Simulation summary

When Dy3LuO6 in Ia-3 is calculated with r2SCAN, the volume is 14.6 Å³/atom. We ran r2SCAN on K2S2O6 in P321 and found that its volume is 17.4 Å³/atom. In experiments on it, the volume is 17.40 Å³/atom (diffraction). We ran HSEsol on Cd4LiMg2Te8Y in P-3m1 and found that its volume is 32.4 Å³/atom. We ran r2SCAN on CdCu4O8Zn in I-4 and found that its volume is 10.1 Å³/atom. We ran r2SCAN on AgAu2Li3Te3 in C2/m and found that its volume is 26.0 Å³/atom. We ran r2SCAN on Ni2PtSn4 in R-3m and found that its volume is 19.1 Å³/atom. We ran r2SCAN on BeO3Zn2 in Cmc21 and found that its volume is 9.8 Å³/atom. We ran r2SCAN on MgNb4O10 in P1 and found that its volume is 11.8 Å³/atom. When Ge3K3PbRb in P-43n is calculated with r2SCAN, the volume is 35.8 Å³/atom. When As2Bi3Sb in Cmc21 is calculated with r2SCAN, the volume is 31.7 Å³/atom. When Cu7K5O6 in Immm is calculated with HSE06, the volume is 19.5 Å³/atom. We ran r2SCAN on Er7In9O24 in R-3 and found that its volume is 13.7 Å³/atom. We ran r2SCAN on Be5Cu5Pd2 in P-3m1 and found that its volume is 10.5 Å³/atom. When As2O6Ra in C2 is calculated with r2SCAN+rVV10, the volume is 15.2 Å³/atom. When Ca2NNa2 in R-3m is calculated with r2SCAN, the volume is 28.9 Å³/atom. When Au3ScO6 in C2/m is calculated with r2SCAN, the volume is 13.6 Å³/atom.